Calculated properties

At the hybrid DFT (HSE06) level, Zn2VO4 [Imma, No. 74] shows an electronic part of the relative permittivity (εel) of 4.68, a RI of 2.16, a birefringence magnitude of 0.221, a reflectance in the transparent region below the gap of 0.135 and a high-frequency polarizability α∞ of 9.72 Å³ per formula unit.
According to DFT (r2SCAN), TlLuS2 [R-3m] has a Lu–S nearest-neighbor distance of 2.70 Å and a Tl–S nearest-neighbor distance of 3.23 Å.
At the DFT (r2SCAN) level, CdZnSeS [P3m1] shows a maximum squared thickness-shear coupling factor of 2.2 %, a maximum e31,f of 0.27 C m⁻² and a maximum thin-film energy harvesting figure of merit of 0.91 GPa.
At the DFT (r2SCAN) level, anti-NiAs-type NbN shows a plasma frequency ωp of 3.1 eV, a Fermi-surface rms of the electron group velocity of 0.48 ×10⁶ m/s, a sum of the spin-up and spin-down DOS at the Fermi energy of 0.17 per eV per atom, an electron-phonon coupling parameter λep of 0.18, an electron-phonon coupling parameter for transport of 0.18 and an energy below which phonons contribute 50% of the transport coupling constant λtr of 32 meV. In experiments on NbN (Fm-3m), the plasma energy is 8.89 eV (film, Drude-Lorentz fit to a published dielectric function) and the electron–phonon coupling constant is 0.906 (by McMillan's formula).